Simulation summary

DFT-LDA gives orthorhombic aluminum niobate (Pnc2) (+0.8% uniaxial strain parallel to [100]) a V/N of 9.9 A^3/atom. r²SCAN+D3(BJ) gives SrCuYSe3 (P21/m) a V/N of 24.9 A^3/atom. DFT (PBEsol) gives tetragonal BaWS4 (I4_1/a) a V/N of 27.5 A^3/atom. DFT (r2SCAN) predicts that orthorhombic V2Co3Ni (Cmmm) (pressure: 2.5 GPa) has a V/N of 10.8 A^3/atom. BEEF-vdW predicts that tetragonal Ca2SeH2 (I4/mmm) has a V/N of 17.5 A^3/atom. hybrid DFT (HSE06) predicts that MgSc2CAs (P4/mmm) has a V/N of 16.8 A^3/atom. DFT (r2SCAN) predicts that tetragonal Cu2ZnPbSe4 (I-4) (pressure: 6 GPa) has a V/N of 22.0 A^3/atom. hybrid DFT (HSE06) gives RbCl (P63/mmc) a V/N of 36.9 A^3/atom. Experiment gives RbCl (Fm-3m) a volume of 35.63 Å³/atom (diffraction). DFT (PBEsol) predicts that orthorhombic ordered AlP0.75As0.25 (Amm2) has a V/N of 21.1 A^3/atom. DFT (PBEsol) predicts that YTlSe2 (R-3m) has a V/N of 27.8 A^3/atom. MACE-MPA-0 (machine-learned potential) gives Nb2Fe3Co (R-3m) a V/N of 13.2 A^3/atom. PET-MAD-S 1.6+D3(BJ) (machine-learned potential) predicts that tetragonal ordered Rb2S0.5Se0.5 (P4/mmm) ((001) biaxial strain, ε = +0.5%) has a V/N of 40.2 A^3/atom. PET-OMat-S (machine-learned potential) predicts that tetragonal ordered Mg0.5Hg0.5Te (I-42d) has a V/N of 35.6 A^3/atom. PBEsol+D3 gives monoclinic ordered Mg0.75Zn0.25Se0.75Te0.25 (Cm) a V/N of 26.6 A^3/atom. rSCAN predicts that hexagonal ordered LiBeP0.5As0.5 (P-6m2) has a V/N of 15.0 A^3/atom. r²SCAN+D3(BJ) gives orthorhombic Ti3Zn2Al (Cmmm) a V/N of 15.1 A^3/atom. vdW-DF-C09 predicts that Ca2Pt3Au (R-3m) has a V/N of 19.0 A^3/atom. DFT (PBEsol) predicts that monoclinic Ba2Cu3Al (Cm) has a V/N of 24.2 A^3/atom. SG4 gives orthorhombic ZrRh2Ga (Immm) a V/N of 15.3 A^3/atom. DFT (r2SCAN) gives rhombohedral InAl6P6As (R3m) a V/N of 21.6 A^3/atom. DFT (PBEsol) predicts that tetragonal PtNiSi2 (P4mm) has a V/N of 12.9 A^3/atom. DFT (PBEsol) predicts that L12 Ni3Ga has a V/N of 11.0 A^3/atom. DFT (r2SCAN) gives Li2B2ZrO6 (R-3m) a V/N of 11.1 A^3/atom. HISS predicts that orthorhombic Zn3S2Se (Imm2) has a V/N of 20.6 A^3/atom. OFR2 gives triclinic Mg5ZnTeS2Se3 (P1) a V/N of 24.9 A^3/atom. SCAN gives trigonal Cu2Al3 (P-3m1) a V/N of 14.3 A^3/atom. DFT (r2SCAN) predicts that dhcp Pd (P63/mmc) has a V/N of 15.0 A^3/atom. Measurements on Pd (Fm-3m) find a volume of 14.71 Å³/atom (diffraction). DFT (PBEsol) gives BaScSiF (P4/nmm) a V/N of 24.2 A^3/atom. DFT (r2SCAN) gives trigonal ordered Hg0.25Mg0.75Se0.25Te0.75 (P3m1) a V/N of 32.3 A^3/atom. DFT (r2SCAN) predicts that Sc2SeO (R-3m) has a V/N of 15.3 A^3/atom. DFT (PBEsol) gives trigonal KSnAs (P3m1) a V/N of 31.1 A^3/atom. When KSnAs (P63mc) is measured, the volume is 31.13 Å³/atom (diffraction). DFT (PBEsol) gives ScRuGa5 (P4/mmm) a V/N of 16.6 A^3/atom.